Calculated properties

the (112̄0) Al₅AsSb₄ surface in R3m, #160 (4.3 Å film) was studied in DFT (PBE), where its ionisation energy equals 5.28 eV.
Within PBE+D3(BJ), the (110) α-CuInSe₂ surface (6.2 Å film) is found to have an ionisation energy of 4.96 eV. Experiment gives CuInSe2 (I-42d) an ionisation energy of 5.65 eV (single crystal, (011) face, photoelectron spectroscopy).